Calculated properties

When Hf₂Si₃C₅ (space group P3m1) (under biaxial strain of +3% in the (112̄0) plane) is calculated with PBEsol, the unit-cell edge length a is 3.318 Å, the unit-cell parameter c is 13.94 Å, the ρ is 6.410 g cm⁻³, the average distance from each atom to its closest neighbor is 1.985 Å, the min. Si–1NN distance is 1.894 Å and the longest center-to-vertex distance in the Si coordination polyhedron is 2.030 Å.
Experimentally, SnS2 (P-3m1) has a = 3.649, c = 5.902 Å (single crystal, grown by chlorine vapor transport, 730-680 C, X-ray diffraction). Experimentally, unstrained SnS2 (berndtite, P-3m1) has a density of 4.5 g/cm³ (synthetic). We ran PBE+D3(BJ) on 2H-SnS₂ (under biaxial strain of -2.4% in the (0001) plane) and found that its unit-cell edge length a is 3.579 Å, its unit-cell parameter c is 5.916 Å, its ρ is 4.625 g cm⁻³, its average distance from each atom to its closest neighbor is 2.559 Å, its min. S–1NN distance is 2.559 Å and its longest center-to-vertex distance in the S coordination polyhedron is 2.559 Å.
We ran PBEsol on PdAuSn₈ (space group C222) and found that its unit-cell edge length a is 6.502 Å, its b is 11.58 Å, its unit-cell parameter c is 6.432 Å, its ρ is 8.594 g cm⁻³, its average distance from each atom to its closest neighbor is 2.796 Å and its min. Sn–1NN distance is 2.788 Å.
We ran PBE on CaLaTi₂O₆ (space group Fm3̄m) (pressure: 4.5 GPa) and found that its unit-cell edge length a is 7.789 Å, its ρ is 5.212 g cm⁻³, its average distance from each atom to its closest neighbor is 2.108 Å, its min. O–1NN distance is 1.947 Å, its longest center-to-vertex distance in the O coordination polyhedron is 1.947 Å and its volumetric change is -2.341 %.
We ran PBEsol on Sn3SiGe4 (space group P3m1) (-3.6% biaxial strain in the (11-20) plane) and found that its unit-cell edge length a is 4.132 Å, its unit-cell parameter c is 13.35 Å, its ρ is 5.503 g cm⁻³, its average distance from each atom to its closest neighbor is 2.481 Å, its min. Sn–1NN distance is 2.569 Å and its longest center-to-vertex distance in the Sn coordination polyhedron is 2.760 Å.
When Er₂TbFe (space group Pnma) is calculated with PBE, the unit-cell edge length a is 7.016 Å, the b is 9.105 Å and the unit-cell parameter c is 6.226 Å.
We ran PBEsol on Co₁₅Al₄ (space group P4/mmm) (under biaxial strain of -3% in the (001) plane) and found that its unit-cell edge length a is 3.439 Å, its unit-cell parameter c is 17.86 Å, its ρ is 7.797 g cm⁻³, its average distance from each atom to its closest neighbor is 2.404 Å, its min. Al–1NN distance is 2.432 Å and its longest center-to-vertex distance in the Al coordination polyhedron is 2.531 Å.
When RbSrLaTeO₆ (space group F4̄3m) (under biaxial strain of -0.8% in the (111) plane) is calculated with PBE (remark: doubtful: the cells may differ in a second way, such as a distortion that only some of them made, so their differences needn't come from the stated change), the unit-cell edge length a is 8.674 Å, the ρ is 5.456 g cm⁻³, the average distance from each atom to its closest neighbor is 2.180 Å, the min. O–1NN distance is 1.963 Å, the longest center-to-vertex distance in the O coordination polyhedron is 1.968 Å and the relative change in the (111) interplanar spacing is 3.341 %.
When HfNbGe₂Si₂ (space group C2) (uniaxial strain ε = -1% along [010]) is calculated with PBE, the unit-cell edge length a is 5.054 Å, the b is 8.593 Å, the unit-cell parameter c is 5.131 Å, the ρ is 8.093 g cm⁻³, the average distance from each atom to its closest neighbor is 2.646 Å and the min. Hf–1NN distance is 2.679 Å.
We ran PBE on MgZnO2 (space group Cm) (+3% uniaxial strain along [010]) and found that its unit-cell edge length a is 10.81 Å, its b is 3.372 Å, its unit-cell parameter c is 11.10 Å, its ρ is 4.084 g cm⁻³, its average distance from each atom to its closest neighbor is 1.994 Å and its min. O–1NN distance is 1.986 Å.
Experimentally, Sr2OI2 (Ibam) has a = 7.452, b = 12.983, c = 6.492 Å (re-indexing of a published X-ray powder pattern, on the paper's own axes). We ran PBE on Sr₂OI₂ (space group Ibam) (under biaxial strain of +0.5% in the (100) plane) and found that its unit-cell edge length a is 7.678 Å, its b is 13.11 Å, its unit-cell parameter c is 6.575 Å, its ρ is 4.468 g cm⁻³, its average distance from each atom to its closest neighbor is 2.810 Å and its min. Sr–1NN distance is 2.399 Å.
We ran PBE on Ni5BiAs (space group Fd-3m) and found that its unit-cell edge length a is 11.59 Å.